First-principles data

- tetragonal ScAuAg in I4mm, +1% axial strain in the [110] direction: DFT-LDA theoretical band gap 0.00 eV
- cubic silicon tetrabromide in I-43m: CHGNet 0.3.0+D3(BJ) (machine-learned potential) volume 36.5 Å³ per atom [experimental value: SiBr4 (P21/c): volume = 33.91 Å³/atom (147 K, diffraction)]
- rhombohedral CdMn2TiO6 in R3: DFT (r2SCAN) volume 10.9 Å³ per atom
- monoclinic ZnSeF in C2, +2.4% equibiaxial strain in (001), other strain components zero: r²SCAN+D3(BJ)-ATM energy relative to the unstrained cell 4.980 meV/atom, mean in-plane stress, positive in tension 1.562 GPa
- Ca2Au in I4/mmm, on the lattice of Ca2Rh: WC+SOC (remark: doubtful) density of states within about 0.2 eV of the Fermi level 0.752 states/eV per atom
- tetragonal BSi2As in I-42d, under 3 GPa pressure: DFT (r2SCAN) lowest optical phonon at the zone centre (negative if imaginary) 157.1 cm⁻¹
- In3N2As in P63mc: DFT (PBEsol) (remark: without LO-TO splitting) top optical phonon 514 cm⁻¹
- tetragonal V2NiCu in P4/mmm: hybrid DFT (HSE06) theoretical band gap 0.00 eV
- tetragonal LaPdMnGe2 in I-4m2: WC net moment 0.73 μB per atom
- monoclinic Mn3ZnS2Te2 in Pm: r²SCAN+rVV10 (remark: doubtful: it includes the strain energy of another functional's geometry) energy of formation -0.81 eV per atom
- W2Mo4C5Si in P3m1: DFT (PBEsol) energy of formation -0.18 eV per atom
- tetragonal Ta2HfVN4 in P4mm: MACE-MPA-0 (machine-learned potential) elastic constant C44 74.59 GPa, Poisson's ratio (Hill average) 0.347, longitudinal speed of sound in a polycrystal 5.981 km/s, transverse speed of sound in a polycrystal 2.897 km/s, elastic Debye temperature 440.7 K
- tetragonal Pd8Al in I4/mmm: DFT (r2SCAN) volume 14.7 Å³ per atom
- TiO2(B) in C2/m: HSE06+BSE binding energy of the lowest direct exciton 0.535 eV, energy of the lowest bright exciton 4.032 eV, refractive index at 589 nm with excitons 2.455 [experimental value: TiO2 (P42/mnm): exciton binding = 0.004 eV (by wavelength-modulated optical absorption, on a single crystal); TiO2 (anatase, I41/amd): refractive index = 2.55 (powder)]
- VRh in Cmmm: DFT (PBEsol) volume 13.1 Å³ per atom [experimental value: VRh (P4/mmm): volume = 13.58 Å³/atom (diffraction)]
- Bi2O2Se in I4/mmm: DFT (PBEsol) (remark: without LO-TO splitting) top optical phonon 434 cm⁻¹
- triclinic NaSr2InI2Br4 in P1: DFT (PBEsol) mean electron mass 0.94 electron masses
- hexagonal Zr3Ti3Sn2P in P-62m, in the Zr3Ti3Ge2P lattice: DFT (r2SCAN) density of states within about 0.2 eV of the Fermi level 0.309 states/eV per atom
- monoclinic BaTiTa2O8 in C2/m: SevenNet-l3i5+D3(BJ) (machine-learned potential) (remark: without LO-TO splitting) top optical phonon 901 cm⁻¹
- Sc2ZnGeO6 in R-3: DFT (PBEsol) volume 10.8 Å³ per atom
- tetragonal Ca3Ag2Ga in P4/mmm: AM05 energy of formation -0.32 eV per atom
- trigonal SrTa2S6 in P-31m: DFT (r2SCAN) (remark: doubtful) mean electron mass 1.24 electron masses
- Ba4In5GaSi2 in Imm2: DFT (r2SCAN) mean distance to the nearest neighbour 2.974 Å, lattice constant a 4.641 Å, lattice constant b 20.77 Å, lattice constant c 8.124 Å, mean distance from In to its 3 nearest neighbours 2.721 Å
- CoNiCd2 in P4/mmm: DFT (PBEsol) longitudinal speed of sound in a polycrystal 4.349 km/s, transverse speed of sound in a polycrystal 2.073 km/s, elastic Debye temperature 285.1 K